First-principles data

Sn2PbGeSi8 (Cm) was studied in MACE-MPA-0 (machine-learned potential), where its V/N equals 24.4 Å³ per atom. Within vdW-DF, a neutral Hf vacancy (site 2 of 2) in Hf2ZrSnO8 (Pmmm) (24-atom cell, from the pure elements) (remark: doubtful: it includes the strain energy of another functional's geometry) is found to have an energy of formation of 17.23 eV. Within PBEsol, a neutral Mo-on-Ir antisite in Mo6IrPt (Pm-3) (32-atom cell, from the pure elements) is found to have an energy of formation of 0.66 eV. Within PBE, LiPdGa2 (Fm-3m) is found to have a cell parameter a of 6.190 Å. As measured, it has a = 6.055 Å (diffraction).